Simulation summary

Crystal	Space group	Theory	Remark	Energy of formation [eV/atom]	experimental value
Zr$_3$C$_2$	P6$_3$/mmc	rSCAN	doubtful: it includes the strain energy of another functional's geometry	-0.89	-
Tl2In2IClBr2	P4mm	PW91	doubtful: it includes the strain energy of another functional's geometry	-0.78	-
TiBiAl$_2$O$_6$	R32	GGA-PBEsol	doubtful: it includes the strain energy of another functional's geometry	-2.47	-
GeBiSb$_3$Te$_7$	P3m1	DFT-LDA	doubtful: it includes the strain energy of another functional's geometry	-0.11	-
PbSi3Ge4	P3m1	r2SCAN+rVV10	doubtful: it includes the strain energy of another functional's geometry	0.17	-
TiO$_2$	P3$_1$21	SevenNet-l3i5 (machine-learned potential)	-	-3.01	TiO2 (phase not stated): formation enthalpy -939.7 kJ/mol (298.15 K)
Cd$_3$SeTe$_2$	P3m1	PBEsol+D3	-	-0.33	-
ordered In$_{0.5}$Al$_{1.5}$O$_3$	Cm	GGA-PBEsol	doubtful: it includes the strain energy of another functional's geometry	-2.66	-
YScO3	R-3c	WC	doubtful: it includes the strain energy of another functional's geometry	-3.76	-
Ti$_3$NO$_3$	R$\bar{3}$m	GGA-PBEsol	-	-2.54	-
Cu$_2$FeSnS$_4$	I$\bar{4}$2m	GGA-PBE	-	-0.34	formation enthalpy -417.3 kJ/mol (298.15 K, calorimetry of reaction from binary sulfides)
Tl$_3$AsSe$_3$	R3m	revPBE	-	-0.38	-
In3GaPAs3	Pmm2	GGA-PBEsol	-	-0.22	-
LaSbIn$_2$O$_6$	R32	MACE-MPA-0 (machine-learned potential)	-	-1.98	-
P$_4$O$_3$S$_3$	C2	r2SCAN+D3(BJ)-ATM	-	-0.83	-
V$_6$PN$_2$	P$\bar{3}$1m	GGA-PBE	doubtful: it includes the strain energy of another functional's geometry	-0.70	-
ZrMoTe4	Pmn21	PBE+D3(BJ)	-	-0.45	-
PdSi	P2$_1$3	PET-OMAD-S (machine-learned potential)	-	-0.49	PdSi (Pnma): formation enthalpy -54 kJ/mol
ordered Zr$_{0.5}$Ti$_{0.5}$N	P3m1	MACE-MPA-0 (machine-learned potential)	-	-1.72	-
AlTiGeN	P$\bar{6}$m2	rev-vdW-DF2	-	-0.46	-
LuGa$_2$AlO$_6$	Cm	MACE-MPA-0 (machine-learned potential)	-	-2.71	-
LiNiF$_4$	Cmmm	DFT-LDA	-	-2.33	-
PbSrRu2O6	Fm-3m	BLYP	doubtful: it includes the strain energy of another functional's geometry	-1.44	-
ordered RbCl$_{0.8}$I$_{0.2}$	P4/mmm	GGA-PBE	-	-1.79	-